First-principles data

scheelite ZrGeO4, at 5 GPa
functional: PET-OMAD-S (machine-learned potential)
volume per atom: 10.2 Å3/atom
experiment: ZrGeO4 (I41/a) at ambient pressure: volume = 10.41 Å³/atom (diffraction)

Ta2Al (I4/mmm)
functional: SOGGA
volume per atom: 17.0 Å3/atom

ScAlIn (F-43m)
functional: optB88-vdW
volume per atom: 23.3 Å3/atom

ordered BeHgS0.5Te1.5 (Pmm2)
functional: PET-MAD-S 1.6 (machine-learned potential)
volume per atom: 26.3 Å3/atom

In2O3 (C2/m), -1.5% uniaxial deformation along [100]
functional: r²SCAN+D4
volume per atom: 12.1 Å3/atom
experiment: unstrained In2O3 (R-3c): volume = 12.61 Å³/atom (diffraction)

Cs2SrMg2S4 (C2/m), (001)-plane biaxial strain: -1.6%
functional: PBEsol+D3(BJ)
volume per atom: 26.8 Å3/atom

BaCuGaSn2 (I4mm)
functional: HISS
volume per atom: 24.7 Å3/atom

Cu3In (I4/mmm)
functional: HSE06
volume per atom: 14.3 Å3/atom

Ag5Ge (C2/m)
functional: BEEF-vdW
volume per atom: 18.6 Å3/atom

Mg3NbIr4 (P4/mmm)
functional: r²SCAN
volume per atom: 15.0 Å3/atom

TlGeP (P3m1)
functional: optPBE-vdW
volume per atom: 27.5 Å3/atom

CaHN (Pnma)
functional: PBEsol
volume per atom: 11.0 Å3/atom

Na2PdO2 (R-3m)
functional: PBEsol
volume per atom: 15.9 Å3/atom

ordered Ga0.2Al0.8P0.2As0.8 (Imm2)
functional: PET-MAD-S 1.6 (machine-learned potential)
volume per atom: 22.4 Å3/atom

CaMg7 (P-6m2)
functional: LDA
volume per atom: 23.5 Å3/atom

ordered GeS0.125Se0.75Te0.125 (Cmmm)
functional: PET-OMAD-S (machine-learned potential)
volume per atom: 21.7 Å3/atom